Computed values

| Crystal | Space group | Case | lab value | Theory | Remark | Result |
|---|---|---|---|---|---|---|
| Zr<sub>2</sub>InN MAX phase | - | +6.75% shear strain between [0001] and [1-100] | - | PBEsol | - | density of states within about 0.2 eV of the Fermi level 0.415 states/eV per atom; energy relative to the unstrained cell 22.15 meV/atom; shear stress 5.945 GPa |
| intermetallic HfTa<sub>6</sub>Nb<sub>2</sub> | P-3m1 | - | - | PBEsol | - | volume 18 Å³ per atom |
| intermetallic Co<sub>4</sub>NiCu<sub>3</sub> | R-3m | - | - | AM05 | - | density of states within about 0.2 eV of the Fermi level 1.112 states/eV per atom; spin polarisation near the Fermi level -72.83 %; largest spin moment on one atom 1.637 μB |
| Cd3HgS2Se2 | R3m | -0.8% biaxial strain in the (11-20) plane | - | PBEsol | - | energy relative to the unstrained cell 1.022 meV/atom; mean in-plane stress, positive in tension -0.654 GPa |
| ZrNiAl-type GdPdAl | - | - | - | LDA+U | - | magnetic moment 2.4 μB per atom |
| potassium tin arsenide (KSnAs) | P6<sub>3</sub>mc | - | band gap = 0.65 eV (powder, diffuse reflectance) | HSE06@PBE | - | calculated band gap 0.7 eV |
| iron thiogallate | P-3m1 | spins alternating (10-10) planes | - | LDA | - | magnetic moment 0.0 μB per atom |
| intermetallic Cu<sub>4</sub>LiAl | C2/m | -1% uniaxial strain along [001] | - | r2SCAN | - | longest distance from Li to its first shell of neighbours 2.596 Å; mean transverse strain 0.326 % |
| intermetallic YRu<sub>2</sub>Cd<sub>3</sub> | P6/mmm | at 15 GPa | - | r2SCAN+D3(BJ) | - | volume 18 Å³ per atom |
| B1 terbium monotelluride | - | - | - | LDA (VWN) | - | magnetic moment 2.8 μB per atom |
| In<sub>2</sub>B<sub>2</sub>Al<sub>3</sub>As<sub>7</sub> | R3m | - | - | r2SCAN | - | volume 22 Å³ per atom |
| C<sub>2</sub>H<sub>4</sub>O<sub>2</sub>SSe | Pc | at 6 GPa | - | RS-DDH | - | calculated band gap 4.8 eV |
| K<sub>2</sub>GeBr<sub>6</sub> | I4/m | - | - | HSE06+BSE | - | binding energy of the lowest direct exciton 1.047 eV |
| cadmium sulfide | I-4m2 | on the lattice of MnS | unstrained CdS (phase not stated): band gap = 2.4 eV (bulk crystal) | HSE03 | - | calculated band gap 2.2 eV |
| Ba3ZnP2O | P4/mmm | at 3 GPa | - | PBEsol | doubtful: the gap is so narrow that the bands may be inverted | hole mass (harmonic mean over directions) 0.236 m_e |
| Mn3Ge | P63/mmc | - | ordered moment = 2.2 μB (hexagonal, breathing kagome, for Mn, 10 K, polarized neutron diffraction) | r2SCAN | - | density of states within about 0.2 eV of the Fermi level 0.779 states/eV per atom; spin polarisation near the Fermi level -22.98 %; largest spin moment on one atom 1.893 μB |
| intermetallic AlGaSnBi<sub>2</sub> | P4<sub>2</sub>/mmc | - | - | PBEsol | - | formation energy 0.1 eV per atom |
| titanium monoxide | P-62m | - | - | HSE03 | - | calculated band gap 0.0 eV |
| Mg3S2Se | Cm | - | - | TM | - | energy relative to the Cc order 2.669 meV/atom |
| rhodium palladium nickel silicide (RhPdNi<sub>2</sub>Si<sub>2</sub>) | P4mm | on the lattice of RhPdNi2Ge2 | - | r2SCAN | - | density of states within about 0.2 eV of the Fermi level 0.351 states/eV per atom |
| Ge<sub>3</sub>Se<sub>4</sub> | C2/m | -0.8% biaxial strain in the (010) plane | - | r2SCAN | - | volume 23 Å³ per atom |
| AuPbTeF | P4/nmm | - | - | PBEsol | - | density 10.63 g/cm³; mean distance to the nearest neighbour 2.718 Å; lattice constant a 4.149 Å; mean distance from the Au site to its 8 nearest neighbours 2.908 Å |
| Ca2AlNbO6 | Fm-3m | - | - | PBEsol | - | Poisson's ratio (Hill average) 0.257; longitudinal speed of sound in a polycrystal 8.680 km/s; transverse speed of sound in a polycrystal 4.967 km/s; elastic Debye temperature 734.0 K |
| Zr2Zn3Al3 | Pmmm | +1.5% biaxial strain in the (100) plane | - | HSE06 | - | density of states within about 0.2 eV of the Fermi level 0.236 states/eV per atom |